Computed values

1. BeCdHgSe3 [Cm, monoclinic]: B3LYP calculated lowest direct band-gap energy E_dir 1.768 eV
2. anatase (TiO2), -0.5% uniaxial strain parallel to [100]: revM06 calculated lowest direct band-gap energy E_dir 6.148 eV, median energy of optical transitions 9.976 eV [lab value: unstrained TiO2 (anatase, I41/amd): smallest direct gap = 3.98 eV (experiment quoted from earlier work)]
3. Hg4Zn2S3Te3 [P3m1, trigonal]: B3LYP calculated lowest direct band-gap energy E_dir 0.600 eV
4. CSe2 [Cmce, orthorhombic]: rVV10 calculated lowest direct band-gap energy E_dir 1.749 eV
5. wurtzite CdSe [P63mc], +2.4% uniaxial strain along [1-100]: DD-r2SCANH calculated lowest direct band-gap energy E_dir 1.855 eV [lab value: unstrained CdSe (hexagonal, P63mc): band gap = 1.74 eV]
6. W2MoSe6 [P-6m2], +0.75% biaxial strain in the (0001) plane: HSE06+D3 calculated lowest direct band-gap energy E_dir 1.683 eV, reciprocal of the direction-averaged inverse hole effective mass 0.838 m₀, elastic strain energy 1.647 meV atom⁻¹, average in-plane stress (σxx + σyy)/2 (tensile > 0) 1.764 GPa
7. TlScF6 [R-3]: r²SCAN calculated lowest direct band-gap energy E_dir 4.754 eV
8. LiBi4Nb3O14 [C2/c, monoclinic]: DSH+SOC calculated lowest direct band-gap energy E_dir 4.546 eV [lab value: band gap = 3.0 eV (UV-visible spectra)]
9. LaLiF4 [P4/mmm, tetragonal]: PBEsol calculated lowest direct band-gap energy E_dir 6.843 eV
10. InB6N4P3 [Imm2, orthorhombic]: GFN1-xTB (tight binding) (remark: doubtful: the gap is so narrow that the bands may be crossed or inverted) calculated lowest direct band-gap energy E_dir 0.038 eV
11. Ag2TeI6 [R-3, rhombohedral]: rVV10 calculated lowest direct band-gap energy E_dir 1.142 eV
12. C12H12Br12 [P-1]: HSE06 calculated lowest direct band-gap energy E_dir 4.337 eV
13. MgAl2Te4 [Ama2, orthorhombic], at the lattice parameters of MgGa2Te4: r²SCAN calculated lowest direct band-gap energy E_dir 1.432 eV
14. C14H12N2Se4 [P-1, triclinic], external pressure of 2 GPa: r²SCAN calculated lowest direct band-gap energy E_dir 0.620 eV
15. NaLa2TaO6 [P21/c, monoclinic], [010], [001] shear strain component = +1.5%: PBEsol calculated lowest direct band-gap energy E_dir 4.097 eV
16. CaMn2O8 [P-3m1, trigonal]: HSE06+D3(BJ) calculated lowest direct band-gap energy E_dir 2.938 eV
17. Hf2ZrTiO8 [C2/m]: TPSS calculated lowest direct band-gap energy E_dir 2.686 eV
18. Ag2ScAlSTe3 [P1, triclinic], at the lattice parameters of Ag2AlGaSTe3: HSE06 calculated lowest direct band-gap energy E_dir 2.427 eV, reciprocal of the direction-averaged inverse hole effective mass 0.817 m₀
19. In2Ga3P5 [Imm2, orthorhombic], (100) in-plane biaxial strain of -0.8%: DD-RSH-CAM calculated lowest direct band-gap energy E_dir 2.069 eV [lab value: Ga0.6In0.4P (alloy, F-43m): optical gap = 1.85 eV (approximate, 3.5-4 nm film made by ion implantation on GaP(111), optical absorption)]
20. C7H11NO5 [P-1, triclinic], -1% uniaxial strain parallel to [010]: RS-DDH calculated lowest direct band-gap energy E_dir 5.559 eV
21. CF4 phase II, external pressure of 1.5 GPa: r2SCAN-L calculated lowest direct band-gap energy E_dir 10.04 eV
22. HfPtS3Te [P3m1, trigonal], +3% uniaxial strain parallel to [0001]: HSE06 calculated lowest direct band-gap energy E_dir 1.415 eV, median energy of optical transitions 3.522 eV
23. CuAu-ordered Ga2PAs [P-4m2], +2% biaxial strain in the (001) plane: HSE06@PBE calculated lowest direct band-gap energy E_dir 1.605 eV [lab value: GaP0.5As0.5 (alloy, F-43m): smallest direct gap = 2.04 eV (polycrystal, 1e+17 carriers per cm³, 300 K, electroreflectance)]
24. Cs3RbOI2 [Immm, orthorhombic], (001) in-plane biaxial strain of +1%: HSE06 calculated lowest direct band-gap energy E_dir 2.009 eV, elastic strain energy 0.731 meV atom⁻¹, average in-plane stress (σxx + σyy)/2 (tensile > 0) 0.213 GPa
25. Mg6GeO8 [Fm-3m, cubic], (001) in-plane biaxial strain of -0.8%: HSE06 calculated lowest direct band-gap energy E_dir 6.296 eV, reciprocal of the direction-averaged inverse hole effective mass 1.464 m₀, elastic strain energy 1.318 meV atom⁻¹, average in-plane stress (σxx + σyy)/2 (tensile > 0) -2.540 GPa
26. Ca2LaScCu2Se6 [Pm]: HSE06 calculated lowest direct band-gap energy E_dir 1.360 eV
27. Sc3Ga2N5 [I-4m2, tetragonal], (001) in-plane biaxial strain of -1.2%: LDA calculated lowest direct band-gap energy E_dir 1.883 eV
28. MgCdPbHgSe4 [I-4, tetragonal], external pressure of 4.5 GPa: HSE06 calculated lowest direct band-gap energy E_dir 2.420 eV
29. MgHg3STe3 [Pmm2]: HSE06 calculated lowest direct band-gap energy E_dir 0.541 eV
30. Sr3Nb2O8 [R-3m]: HSE06 calculated lowest direct band-gap energy E_dir 5.889 eV
31. brannerite-type ZnV2O6: HSE06 calculated lowest direct band-gap energy E_dir 3.680 eV [lab value: smallest direct gap = 2.6 eV (powder, diffuse reflectance)]
32. chalcopyrite LiInTe2: PBEsol calculated lowest direct band-gap energy E_dir 1.458 eV [lab value: band gap = 1.46 eV (chalcopyrite)]